DFT results

cobalt(III) phosphate (#152) / PET-OMat-S (machine-learned potential) / c44 21.44 GPa / isotropic Poisson ratio (VRH) 0.238 / speed of sound (longitudinal, polycrystalline) 3.954 km s⁻¹ / aggregate shear-wave velocity VS 2.318 km s⁻¹ / θD from the mean sound velocity 316.1 K
Ca2CdSb (#38) / PBEsol / volume 28.9 Å^3/atom
W2Cr (#164) / r²SCAN / N(E) within ~0.2 eV of EF 0.802 states/eV per atom
Ni6MnSe8 (Fm-3m) / PBE / computed E_gap 0.00 eV
Pb2SeTe (#166) / PBEsol / volume 30.7 Å^3/atom
CrNbN2 (#166) / PBEsol / total magnetic moment per atom 0.46 μB/atom
Ta3CN2 (#38), +1% biaxial strain in the (010) plane / PBEsol / volume 11.6 Å^3/atom
Hg4S3Te (I-42m), -1.2% biaxial strain in the (001) plane / PBE / volume 29.6 Å^3/atom
GaAlAs2 (Cm) / HSE06@PBE / computed minimum direct energy gap 1.679 eV
Sc2TaVO8 (#82) / PBEsol / electron band mass 3.26 m_e
Fe6Co (#12), -1.5% uniaxial strain along [001] / PBE / lattice parameter a 16.40 Å / unit-cell parameter b 4.035 Å / lattice constant c 2.425 Å / ρ 8.197 g/cm³ / average nearest-neighbor distance ⟨dNN⟩ 2.425 Å / shortest bond length from Co to its first coordination sphere 2.425 Å
LaYAl2O6 (#123) / MACE-MPA-0 (machine-learned potential) / frequency of the lowest Γ-point optical mode (negative values denote imaginary frequencies) -62.88 cm⁻¹
trigonal tellurium (#152) / r2SCAN+D3(BJ) / computed E_gap 0.31 eV [measured: band gap = 0.33 eV]
Cs2AgLaCl6 (#225) / PBE / G_Hill 6.10 GPa / Hill Young's modulus EH 16.74 GPa / c11 29.40 GPa / c12 17.96 GPa / c44 6.37 GPa
Cs2PbZnBr6 (#87) / PET-OMat-S+D3(BJ) (machine-learned potential) / frequency of the lowest Γ-point optical mode (negative values denote imaginary frequencies) 12.32 cm⁻¹
TiMoCo4 (F-43m), +1.5% uniaxial strain along [111] / PBEsol / N(E) within ~0.2 eV of EF 1.758 states/eV per atom / E(ε) − E(0) 2.795 meV per atom / uniaxial normal stress (compression negative) 5.433 GPa
In2AlAsSb2 (#156), +3% biaxial strain in the (0001) plane, other dimensions held / PBEsol (remark: without LO-TO splitting) / highest phonon wavenumber at q = 0 (without LO–TO splitting) 296 cm⁻¹
MnTe (Cmcm) / PBEsol / ΔHf -0.04 eV atom⁻¹ [measured: MnTe (P63/mmc): formation enthalpy = -111.3 kJ/mol, or -0.5768 eV/atom (powder, 298 K, calorimetry)]
scandium aluminate (#167) / PW91 / ΔHf -3.28 eV atom⁻¹
Sn2Si3Ge5 (#119) / PBEsol / ΔHf 0.07 eV atom⁻¹
Ge2Si3 (C2/m), +1% biaxial strain in the (001) plane / r²SCAN / direction-averaged hole mass mh (harmonic mean) 0.186 m_e / E(ε) − E(0) 2.250 meV per atom / direction-averaged in-plane stress σip (positive for tension) 1.784 GPa
InAl2AsP2 (#8) / GW (G₀W₀@LDA) / computed minimum direct energy gap 2.301 eV
zirconium nitride (#225), at 10 GPa / LDA / N(E) within ~0.2 eV of EF 0.309 states/eV per atom / average electron speed at the Fermi level 10.84 10⁵ m/s
K2TaBiO6 (#38) / MACE-MPA-0 (machine-learned potential) / volume 14.5 Å^3/atom
Ir2PtCoSi4 (Pm) / MACE-MPA-0 (machine-learned potential) / ΔHf -0.66 eV atom⁻¹
cubic Na3SbSe4 (I-43m), -2.4% biaxial strain in the (001) plane / PBE / E(ε) − E(0) 3.639 meV per atom / direction-averaged in-plane stress σip (positive for tension) -0.813 GPa
SbFeO2F2 (#15), +2% biaxial strain in the (100) plane / HSE06 / computed minimum direct energy gap 2.315 eV / largest single-site spin moment (m_max) 4.284 μ_B
Ge2PbC3 (#156) / rev-vdW-DF2 / ρ 7.459 g/cm³ / average nearest-neighbor distance ⟨dNN⟩ 1.963 Å / lattice parameter a 2.997 Å / lattice constant c 11.12 Å / average distance from the Pb site to its first coordination shell 2.441 Å
Pd2Ir2GeSi (P-6m2) / PBE / N(E) within ~0.2 eV of EF 0.501 states/eV per atom
rock-salt tin telluride / vdW-DF-cx / compression modulus 43 GPa [measured: bulk modulus = 37.8 GPa (isotropic average of measured elastic constants)]
rosiaite (lead metaantimonate), at 3 GPa / PBEsol / computed E_gap 1.88 eV [measured: PbSb2O6 (P-31m): optical gap = 3.54 eV (taking the edge as indirect, at an unstated temperature, by diffuse reflectance, on a powder)]
Ga8Se5S3 (#156) / MACE-MPA-0+D3(BJ) (machine-learned potential) / c44 11.88 GPa